PET-OMat-S (machine-learned potential) gives Ni2CuAg5 (No. 10) a formation energy per atom of 0.18 eV per atom.
DFT (PBEsol) predicts that LaTlS2 (R3m) has an incompressibility of 42 GPa.
DFT-LDA predicts that MgTe (F-43m) has a volume of 32.5 Å³ per atom. In experiments on MgTe (P63mc), the volume is 33.00 Å³/atom (diffraction).
PET-OMat-S+D3(BJ) (machine-learned potential) gives CsMg3ZnPAs2 (Pmm2) (remark: doubtful: the cell is unstable against strain in DFT) an incompressibility of 34 GPa.
hybrid DFT (HSE06) predicts that TaCr2 (Fd-3m) has an electronic density of states near the Fermi level (within about 0.2 eV) of 0.527 states/eV per atom.
DFT (r2SCAN) gives Ag2HfI6 (No. 148) (remark: doubtful) a CBM effective mass of 0.93 mₑ.
DFT (PBEsol) predicts that Hf2PtSSe5 (No. 156) has a calculated bandgap of 0.28 eV.
DFT-LDA predicts that CsLiSe (P4/nmm) (remark: doubtful) has a CBM effective mass of 0.57 mₑ.
hybrid DFT (HSE06) predicts that Pt2CuAl6 (No. 164) has a volume of 16.8 Å³ per atom.
hybrid DFT (HSE06) gives RhIn2 (No. 36) (-1.5% [001] uniaxial strain) a calculated bandgap of 0.00 eV.
PET-MAD-S 1.6 (machine-learned potential) predicts that Ti2VB2 (No. 127) has a Voigt–Reuss–Hill shear modulus of 112.8 GPa, a Young's modulus E in the Hill approximation of 278.3 GPa, an elastic modulus C11 of 319.9 GPa, an elastic modulus C12 of 103.4 GPa, an elastic modulus C13 of 109.0 GPa and an elastic modulus C33 of 284.3 GPa.
optB86b-vdW predicts that CdAl4As4Te (No. 160) has a hole eff. mass (directional harmonic avg.) of 0.330 mₑ.
DFT (PBEsol) predicts that MgScCu2 (Fm-3m) has an incompressibility of 89 GPa.
hybrid DFT (HSE06) gives CdAlGaSe3Te (No. 1) (+3% biaxial strain in (100), no Poisson relaxation) a calculated bandgap of 2.37 eV.
DFT (r2SCAN) predicts that MnCuZn6 (P4/mmm) (-1% biaxial strain in the (001) plane) has a magnetic moment of 0.43 μB per atom.
MACE-MPA-0 (machine-learned potential) predicts that Mg5OTe4 (No. 119) has a minimum optical phonon frequency ω_min at the Γ point (imaginary modes negative) of 21.95 cm⁻¹.
r2SCAN+SOC gives Nb2Ta (C2/m) (+1.5% uniaxial strain along [100]) a volume of 18.1 Å³ per atom.
hybrid DFT (HSE06) gives Sn2Mo2CGe3 (No. 25) (remark: doubtful: it relaxed to a cell whose proportions differ from the given one's by over 8%) a calculated bandgap of 0.00 eV.
PET-OMat-S (machine-learned potential) predicts that Ti2VC2 (R-3m) has a formation energy per atom of -0.66 eV per atom.
DFT (r2SCAN) predicts that Pt2Pd (No. 139) has a phonon resistivity ρ_ph perpendicular to c at T = 300 K of 10.96 μΩ·cm, a ρ_c (phonon-limited, 300 K) of 10.89 μΩ·cm, an electron-phonon coupling strength λ of 0.512 and a 300 K electron mean free path of 5.584 nm.
MACE-MPA-0 (machine-learned potential) predicts that BaSrPtO3 (No. 12) has an incompressibility of 90 GPa.
hybrid DFT (HSE06) gives InAl3P3As (No. 156) a calculated bandgap of 2.12 eV.
GW (G0W0@r2SCAN) gives Sc2ZnSnO6 (No. 146) (-1% [0001] uniaxial strain) a calculated minimum direct energy gap of 5.142 eV.
MACE-MPA-0 (machine-learned potential) gives InScAlN3 (No. 12) a Voigt–Reuss–Hill shear modulus of 118.8 GPa, a Young's modulus E in the Hill approximation of 296.9 GPa, a highest Gamma-point phonon wavenumber of the calculated cell of 612.4 cm⁻¹, a ν_H of 0.249, an aggregate compressional wave velocity V_P of 7.864 km/s and an aggregate shear-wave velocity V_S of 4.545 km/s.